Measurements on TiN (Fm-3m) find a volume of 9.51 Å³/atom (diffraction). WC gives TiN a volume of 9.3 Å³ per atom.
GGA-PBEsol gives InScO3 (space group P63/mmc) (+0.5% biaxial strain in the (0001) plane) a volume of 12.8 Å³ per atom.